Computed values

When a neutral Se self-interstitial in MnSe (R-3m) (28-atom cell, Se-rich growth conditions) is calculated with PBEsol (remark: doubtful), the formation energy is 1.35 eV. We ran HSE03 on GaBSb2 (P-4m2) (remark: doubtful: the step to a band edge, which was taken from another method's bands, may not hold here) and found that its calculated gap between filled and empty levels is 0.000 eV. When SnGe3S4 (Pm) is calculated with HSE06@PBE, the calculated widest gap near the Fermi level is 1.405 eV and the calculated gap between filled and empty levels is 1.405 eV. When Ge0.75Sn0.25S (Pnma) is measured, the band gap is 1.4 eV (nanostructure, diffuse reflectance). We ran PBEsol on the (11-20) surface of BAlN2 (P3m1) (5.7 Å film) and found that its electron affinity is 2.81 eV.